hexagonal GeLiSc in P6_3mc
functional: SevenNet-l3i5 (machine-learned potential)
remark: doubtful
polycrystalline shear modulus in the Voigt-Reuss-Hill approximation: 40.39 GPa
Young's modulus (Voigt–Reuss–Hill average): 100.3 GPa
single-crystal elastic constant C11: 122.8 GPa
single-crystal elastic constant C12: 46.00 GPa
single-crystal elastic constant C13: 37.27 GPa
single-crystal elastic constant C33: 99.87 GPa

indium(III) nitride, ε_biax = +1.2% in the (0001) plane
functional: DFT (PBEsol)
polycrystalline shear modulus in the Voigt-Reuss-Hill approximation: 54.39 GPa
Young's modulus (Voigt–Reuss–Hill average): 142.8 GPa
single-crystal elastic constant C11: 207.0 GPa
single-crystal elastic constant C12: 97.33 GPa
single-crystal elastic constant C13: 83.13 GPa
single-crystal elastic constant C33: 201.9 GPa
expt.: InN (P63mc): C11 225 GPa (film, grazing-incidence inelastic x-ray scattering), C13 108 GPa (film, grazing-incidence inelastic x-ray scattering), C33 265 GPa (film, grazing-incidence inelastic x-ray scattering); unstrained InN (wurtzite, P63mc): C12 104 GPa (300 K)

β-silver(I) iodide
functional: DFT (PBEsol)
polycrystalline shear modulus in the Voigt-Reuss-Hill approximation: 6.38 GPa
Young's modulus (Voigt–Reuss–Hill average): 18.03 GPa
single-crystal elastic constant C11: 42.89 GPa
single-crystal elastic constant C12: 30.89 GPa
single-crystal elastic constant C13: 28.02 GPa
expt.: shear modulus 4.39 GPa (wurtzite, 298 K, Hill average of measured single-crystal constants, ultrasonic pulse), Young's modulus 12 GPa (β), C11 29.3 GPa (β, single crystal, 298 K, constant electric field), C12 21.3 GPa (β, single crystal, 298 K, constant electric field), C13 19.6 GPa (β, single crystal, 298 K, constant electric field)

trigonal Cu3Pt2 in P-3m1
functional: EAM (force field)
polycrystalline shear modulus in the Voigt-Reuss-Hill approximation: 9.38 GPa
Young's modulus (Voigt–Reuss–Hill average): 27.57 GPa
single-crystal elastic constant C11: 182.1 GPa
single-crystal elastic constant C12: 179.6 GPa
single-crystal elastic constant C13: 109.5 GPa
single-crystal elastic constant C33: 211.8 GPa

stishovite (silicon dioxide) in P4_2/mnm, uniaxial strain ε = -1% along [100]
functional: DFT (PBEsol)
polycrystalline shear modulus in the Voigt-Reuss-Hill approximation: 216.3 GPa
Young's modulus (Voigt–Reuss–Hill average): 523.7 GPa
strain energy E_s: 0.838 meV atom⁻¹
uniaxial stress σ (positive in tension): -3.110 GPa
polycrystalline Poisson's ratio ν (Hill average): 0.211
expt.: unstrained SiO2 (P42/mnm): Young's modulus 531 GPa (ultrasonic sound velocities), Poisson's ratio 0.204 (ultrasonic sound velocities); unstrained SiO2 (stishovite, P42/mnm): shear modulus 220 GPa (298 K, Voigt-Reuss-Hill average)

orthorhombic SiS2 in Ibam, -2.4% biaxial strain in the (100) plane
functional: PBE+D3(BJ)
polycrystalline shear modulus in the Voigt-Reuss-Hill approximation: 8.66 GPa
Young's modulus (Voigt–Reuss–Hill average): 22.62 GPa
strain energy E_s: 7.022 meV atom⁻¹
direction-averaged in-plane stress σ_ip (positive for tension): -1.893 GPa
polycrystalline Poisson's ratio ν (Hill average): 0.307

3R-copper(I) gallium oxide
functional: DFT-LDA
polycrystalline shear modulus in the Voigt-Reuss-Hill approximation: 64.96 GPa
Young's modulus (Voigt–Reuss–Hill average): 175.4 GPa
single-crystal elastic constant C11: 276.4 GPa
single-crystal elastic constant C12: 102.7 GPa
single-crystal elastic constant C13: 136.0 GPa

cubic AuLi3O in Pm-3m
functional: DFT (PBEsol)
polycrystalline shear modulus in the Voigt-Reuss-Hill approximation: 36.38 GPa
Young's modulus (Voigt–Reuss–Hill average): 90.05 GPa
single-crystal elastic constant C11: 93.83 GPa
single-crystal elastic constant C12: 38.89 GPa
single-crystal elastic constant C44: 43.91 GPa

Al3PN2 in I-4m2
functional: DFT (PBEsol)
polycrystalline shear modulus in the Voigt-Reuss-Hill approximation: 70.90 GPa
Young's modulus (Voigt–Reuss–Hill average): 183.2 GPa
single-crystal elastic constant C11: 271.4 GPa
single-crystal elastic constant C12: 62.99 GPa
single-crystal elastic constant C13: 124.5 GPa
single-crystal elastic constant C33: 164.4 GPa

clausthalite (lead(II) selenide), under an applied pressure of 4 GPa
functional: PET-OMAD-S (machine-learned potential)
polycrystalline shear modulus in the Voigt-Reuss-Hill approximation: 24.30 GPa
Young's modulus (Voigt–Reuss–Hill average): 64.95 GPa
single-crystal elastic constant C11: 172.2 GPa
single-crystal elastic constant C12: 12.97 GPa
single-crystal elastic constant C44: 7.74 GPa
polycrystalline Poisson's ratio ν (Hill average): 0.336
expt.: PbSe (Fm-3m) at ambient pressure: shear modulus 25.3 GPa (300 K, ultrasonic pulse-echo), Young's modulus 64.8 GPa, C44 15.91 GPa (298 K), Poisson's ratio 0.28; PbSe (cubic, Fm-3m) at ambient pressure: C11 124 GPa; PbSe (rock salt, Fm-3m) at ambient pressure: C12 19.3 GPa (298 K)

anatase hafnium dioxide in I4_1/amd
functional: PET-OMAD-S (machine-learned potential)
polycrystalline shear modulus in the Voigt-Reuss-Hill approximation: 29.64 GPa
Young's modulus (Voigt–Reuss–Hill average): 84.53 GPa
single-crystal elastic constant C11: 360.2 GPa
single-crystal elastic constant C12: 105.6 GPa
single-crystal elastic constant C13: 143.4 GPa
single-crystal elastic constant C33: 227.3 GPa
expt.: HfO2 (P21/c): shear modulus 109.2 GPa (powder, sonic resonance at room temperature); HfO2 (monoclinic, P21/c): Young's modulus 246 GPa (ceramic, 298 K)

YAg2 in I4/mmm
functional: PET-OMAD-S (machine-learned potential)
polycrystalline shear modulus in the Voigt-Reuss-Hill approximation: 33.95 GPa
Young's modulus (Voigt–Reuss–Hill average): 89.69 GPa
single-crystal elastic constant C11: 103.0 GPa
single-crystal elastic constant C12: 76.26 GPa
single-crystal elastic constant C13: 61.99 GPa
single-crystal elastic constant C33: 148.6 GPa

half-Heusler GeInLi
functional: PET-OMAD-S (machine-learned potential)
polycrystalline shear modulus in the Voigt-Reuss-Hill approximation: 30.79 GPa
Young's modulus (Voigt–Reuss–Hill average): 75.46 GPa
single-crystal elastic constant C11: 79.92 GPa
single-crystal elastic constant C12: 28.71 GPa
single-crystal elastic constant C44: 34.83 GPa
polycrystalline Poisson's ratio ν (Hill average): 0.225

trigonal AlCu2Pt in P-3m1
functional: PET-MAD-S 1.6 (machine-learned potential)
polycrystalline shear modulus in the Voigt-Reuss-Hill approximation: 66.24 GPa
Young's modulus (Voigt–Reuss–Hill average): 173.2 GPa
single-crystal elastic constant C11: 238.8 GPa
single-crystal elastic constant C12: 111.1 GPa
single-crystal elastic constant C13: 95.01 GPa
single-crystal elastic constant C33: 272.9 GPa

tetragonal Al2GaN4Sc in I-4
functional: PET-OMat-S (machine-learned potential)
polycrystalline shear modulus in the Voigt-Reuss-Hill approximation: 79.24 GPa
Young's modulus (Voigt–Reuss–Hill average): 205.2 GPa
single-crystal elastic constant C11: 237.0 GPa
single-crystal elastic constant C12: 133.1 GPa
single-crystal elastic constant C13: 133.7 GPa
single-crystal elastic constant C33: 223.7 GPa

tetragonal BInN2 in P-4m2
functional: PET-MAD-S 1.6 (machine-learned potential)
polycrystalline shear modulus in the Voigt-Reuss-Hill approximation: 100.6 GPa
Young's modulus (Voigt–Reuss–Hill average): 262.0 GPa
single-crystal elastic constant C11: 386.6 GPa
single-crystal elastic constant C12: 72.42 GPa
single-crystal elastic constant C13: 164.7 GPa
single-crystal elastic constant C33: 445.6 GPa

AlB2N2P in I-4m2
functional: PET-MAD-S 1.6 (machine-learned potential)
polycrystalline shear modulus in the Voigt-Reuss-Hill approximation: 161.2 GPa
Young's modulus (Voigt–Reuss–Hill average): 384.1 GPa
single-crystal elastic constant C11: 431.1 GPa
single-crystal elastic constant C12: 28.26 GPa
single-crystal elastic constant C13: 135.2 GPa
single-crystal elastic constant C33: 420.0 GPa

rhombohedral Al3Ba2Ge3H3Sr in R3
functional: DFT (PBE)
polycrystalline shear modulus in the Voigt-Reuss-Hill approximation: 36.48 GPa
Young's modulus (Voigt–Reuss–Hill average): 86.90 GPa
frequency of the highest optical mode at Γ in the computed cell: 1239 cm⁻¹
excess enthalpy over a mechanical mixture of P3m1 BaAlGeH and P3m1 SrAlGeH: 2.205 meV atom⁻¹
polycrystalline Poisson's ratio ν (Hill average): 0.191
v_L (polycrystal): 4.688 km/s

B2 YZn in Pm-3m
functional: DFT (PBEsol)
polycrystalline shear modulus in the Voigt-Reuss-Hill approximation: 35.17 GPa
Young's modulus (Voigt–Reuss–Hill average): 89.79 GPa
single-crystal elastic constant C11: 97.06 GPa
single-crystal elastic constant C12: 51.97 GPa
single-crystal elastic constant C44: 47.38 GPa
polycrystalline Poisson's ratio ν (Hill average): 0.277
expt.: C11 94 GPa, C12 46.5 GPa (single crystal, single-crystal measurement), C44 47.3 GPa (single crystal, single-crystal measurement)

cadmium(II) telluride, ε_biax = +2% in the (001) plane
functional: DFT (PBEsol)
polycrystalline shear modulus in the Voigt-Reuss-Hill approximation: 14.08 GPa
Young's modulus (Voigt–Reuss–Hill average): 37.68 GPa
strain energy E_s: 3.136 meV atom⁻¹
direction-averaged in-plane stress σ_ip (positive for tension): 0.756 GPa
polycrystalline Poisson's ratio ν (Hill average): 0.338
expt.: unstrained CdTe (F-43m): shear modulus 13.9 GPa (polycrystal), Poisson's ratio 0.4; unstrained CdTe (zincblende, F-43m): Young's modulus 37 GPa

half-Heusler niobium iron antimonide
functional: DFT (PBEsol)
polycrystalline shear modulus in the Voigt-Reuss-Hill approximation: 87.32 GPa
Young's modulus (Voigt–Reuss–Hill average): 226.2 GPa
single-crystal elastic constant C11: 342.0 GPa
single-crystal elastic constant C12: 105.3 GPa
single-crystal elastic constant C44: 71.13 GPa

hexagonal cadmium(II) sulfide in P6_3mc
functional: DFT (PBEsol)
polycrystalline shear modulus in the Voigt-Reuss-Hill approximation: 17.61 GPa
Young's modulus (Voigt–Reuss–Hill average): 48.26 GPa
single-crystal elastic constant C11: 87.11 GPa
single-crystal elastic constant C12: 53.18 GPa
single-crystal elastic constant C13: 44.87 GPa
expt.: CdS (hexagonal, P63mc): shear modulus 15 GPa (293 K, polycrystal average from single-crystal data), Young's modulus 42 GPa (293 K, polycrystal average from single-crystal data)

cubic Ca3NSb in Pm-3m
functional: DFT (PBEsol)
polycrystalline shear modulus in the Voigt-Reuss-Hill approximation: 53.50 GPa
Young's modulus (Voigt–Reuss–Hill average): 125.0 GPa
single-crystal elastic constant C11: 135.6 GPa
single-crystal elastic constant C12: 26.40 GPa
single-crystal elastic constant C44: 52.79 GPa

AgCuTi2 in P3m1
functional: SevenNet-0 (machine-learned potential)
polycrystalline shear modulus in the Voigt-Reuss-Hill approximation: 17.05 GPa
Young's modulus (Voigt–Reuss–Hill average): 48.62 GPa
single-crystal elastic constant C11: 112.1 GPa
single-crystal elastic constant C12: 96.57 GPa
single-crystal elastic constant C13: 103.2 GPa
single-crystal elastic constant C33: 193.9 GPa